Computed values

compound	symmetry	system	functional	remark	result	measured
RbPb2I5	I4/mcm	at 6 GPa	GGA-PBEsol	-	cell volume per atom 31.1 Å^3/atom	-
Mg3ZnO4	Pmm2	-1.5% biaxial strain in the (010) plane	GGA-PBEsol	-	static k value 9.9	-
YScGe	I4/mmm	-	GGA-PBE	without LO-TO splitting	highest Γ-point phonon frequency 243 1/cm	-
Rh	Fm-3m	-	r2SCAN meta-GGA	-	cell volume per atom 14.0 Å^3/atom	volume = 13.75 Å³/atom (diffraction)
tetragonal PtFeSr2O6	P4/mmm	-	PET-OMat-S (machine-learned potential)	-	cell volume per atom 12.6 Å^3/atom	-
wurtzite GaAs	-	-	MACE-MPA-0 (machine-learned potential)	-	cell volume per atom 23.7 Å^3/atom	GaAs (F-43m): volume = 22.59 Å³/atom (diffraction)
monoclinic Nb2TiHfN4	P2/m	(001) plane strained biaxially by -0.75%	GGA-PBE	-	cell volume per atom 10.7 Å^3/atom	-
rhombohedral ScInZn3O6	R3m	in the Zn3InGaO6 lattice	GGA-PBE	-	average nearest-neighbor distance 1.987 Å; Sc-site bond length averaged over the 5 nearest neighbours 2.005 Å	-
β-Si3N4	-	(0001) plane strained biaxially by +3.6%	r2SCAN meta-GGA	-	theoretical minimum vertical band gap 4.716 eV	unstrained Si3N4 (cubic spinel, Fd-3m): band gap = 4.8 eV (powder, soft X-ray absorption and emission spectroscopy)
4H-SiC	P63mc	-1.6% uniaxial strain along [0001]	GGA-PBEsol	-	static k value 10.6	unstrained SiC (4H, P63mc): static permittivity = 9.7 (300 K)
tetragonal AgO	P4_2/mmc	(001) plane strained biaxially by -0.8%	GGA-PBE	-	density of electronic states g(E) within roughly 0.2 eV on either side of the Fermi level 0.450 states/eV per atom; average Fermi velocity 3.505 10⁵ m/s; ΔE vs. the undeformed cell 0.665 meV/atom; average in-plane stress (tensile positive) -0.797 GPa	-
rhombohedral Zn2SSe	R3m	-	HSE06@PBE	-	theoretical minimum vertical band gap 2.371 eV	-